Calculated properties

Compound	Space group	Case	experimental value	Theory	Remark	Result
NaHf3N4	Cmmm	(021) surface	-	r2SCAN	-	workfunction 2.24 eV
warwickite MgGaO(BO3)	-	-	-	HSE06	-	magnetic moment per atom 0.00 Bohr magnetons per atom
magnesium mercury osmium sulfide Mg8Hg3OsS12	#1	-	-	r2SCAN	-	shear modulus G 18 GPa; elastic modulus (E) 50 GPa
Ho3SnSe2	Immm	-	-	r2SCAN+rVV10	-	crystallographic density D_x 8.50 g/cc; energy relative to competing phases 8 meV atom⁻¹; electronic DOS g(E_F) 0.28 per eV per atom
CdInPS	R3m	Ge on Cd's site	-	the study of a defect in HSE06 (with r2SCAN+rVV10's lattice and size correction)	-	donor ionisation energy E_C − E_D calculated with HSE06 0.63 eV; deepest defect level from the nearest band edge (HSE06) 0.63 eV
sodium gadolinium oxide NaGdO2	#166	-	-	r2SCAN	-	shear modulus G 52 GPa; elastic modulus (E) 130 GPa
strontium scandium germanide SrSc15Ge32	#8	-	-	r2SCAN	-	crystallographic density D_x 5.67 g/cc; energy relative to competing phases 60 meV atom⁻¹; cohesive energy 4.42 eV/atom; electronic DOS g(E_F) 0.43 per eV per atom
TcFe4 intermetallic	#69	(102) face	-	r2SCAN	-	surface energy γ 2.67 J m⁻²
NaMnAsO4	#62	-	-	r2SCAN+rVV10	-	heat of formation -1.85 eV/atom
Sr3Al2O6	R32	-	-	r2SCAN	-	magnetic moment per atom 0.00 Bohr magnetons per atom
beryllium iron oxide Be31FeO32	#42	-	-	a learned potential, harmonic, on a structure that the potential relaxed and DFT didn't	-	lowest Γ-point optical phonon frequency from a machine-learned potential (negative if imaginary) 121 cm-1; ML-potential frequency of the top Gamma-point phonon excluding the LO shift 1054 cm-1; minimum phonon frequency over cell-doubling q-points with a machine-learned interatomic potential (negative values denote imaginary frequencies) 105 cm-1; wavenumber of the largest imaginary mode from a machine-learned force field (written as negative, 0 if absent) 0 cm-1; highest phonon wavenumber calculated with a machine-learning force field 1141 cm-1; MLIP-predicted mean phonon wavenumber 619 cm-1
Gd2MoO6	C2/c	-	band gap 3.28 eV (powder, absorption edge from reflection spectrum)	HSE06	-	calculated minimum vertical gap between the valence and conduction bands 3.41 eV
Ag6HgIn intermetallic	#38	(001) face	-	r2SCAN	-	surface energy γ 0.72 J m⁻²
In3AsTe3	#8	-	-	r2SCAN+rVV10	-	shear modulus G 18 GPa; elastic modulus (E) 45 GPa
In8Sb(AsF6)7F6	R-3	-	-	r2SCAN	-	heat of formation -2.27 eV/atom
DyNi4In6 intermetallic	#187	(10-10) face	-	r2SCAN	on the Dy side of (10−10), O next to Dy, H to Dy and In	dissociation barrier of adsorbed H2O (r2SCAN) 0.56 eV; energy of the H2O dissociation transition state with the r2SCAN functional -0.408 eV
ordered RuSn0.0625Si0.9375	#225	(110) face	-	r2SCAN	-	surface energy γ 1.55 J m⁻²
bismuth indium sulfide BiIn2S4	#126	-	-	r2SCAN	-	magnetic moment per atom 0.00 Bohr magnetons per atom
Li2SrSiO4	P3121	-	-	a calculation of effective masses (r2SCAN on HSE06's structure, without spin-orbit coupling)	-	electron effective mass for density of states calculations 0.66 m0; hole DOS mass 9.43 m0; average hole effective mass 6.50 m0; smallest splitting between the lowest and next conduction bands near the conduction band minimum 0.46 eV; m*_e along the lightest axis 0.67 m0; heaviest principal electron mass 0.68 m0
lanthanum aluminum germanide La2Al2Ge	#63	-	-	r2SCAN	-	average formation energy E_f for a vacancy set 1.84 eV
HfTaSe	P4/nmm	-	-	optB86b-vdW	-	crystallographic density D_x 12.32 g/cc; energy relative to competing phases 49 meV atom⁻¹; electronic DOS g(E_F) 0.66 per eV per atom
BaSb2Se4	#14	-	-	r2SCAN	-	shear modulus G 13 GPa; elastic modulus (E) 33 GPa
NdNiGe3	Cmmm	-	-	r2SCAN	-	crystallographic density D_x 7.48 g/cc; energy relative to competing phases 2 meV atom⁻¹; electronic DOS g(E_F) 0.26 per eV per atom
ordered W0.8125Mo0.1875	#38	-	-	r2SCAN	-	volume 15.9 Å³ per atom
La4Mg3In	Im-3m	-	-	r2SCAN	-	average formation energy E_f for a vacancy set 1.38 eV
scandium chromium germanide ScCr6Ge6	#38	-	-	r2SCAN	-	shear modulus G 87 GPa; elastic modulus (E) 197 GPa
L12 TiPt3	-	(211) face	TiPt3 (Pm-3m): work function 5.02 eV (single crystal, (111) face, ultraviolet photoelectron spectroscopy)	r2SCAN	-	workfunction 4.89 eV
ZnV2O6	C2/m	-	-	HSE06 with spin-orbit coupling where it matters, at 300 K	-	electron density-of-states effective mass (HSE06) 5.65 m0
ferroelectric LiTaO3	R3c	start: r²SCAN	band gap 4.8 eV	GW (G₀W₀@r2SCAN)	-	calculated electronic band gap 5.89 eV
thiospinel MnSc2S4	-	-	density 3.03 g/cm³ (spinel, X-ray density, X-ray diffraction)	r2SCAN	-	crystallographic density D_x 3.04 g/cc; energy relative to competing phases -14 meV atom⁻¹; cohesive energy 5.20 eV/atom
Y5Sb4S	#12	-	-	r2SCAN	-	magnetic moment per atom 0.00 Bohr magnetons per atom
BaRhSn4 intermetallic	#63	-	-	r2SCAN+rVV10	-	heat of formation -0.55 eV/atom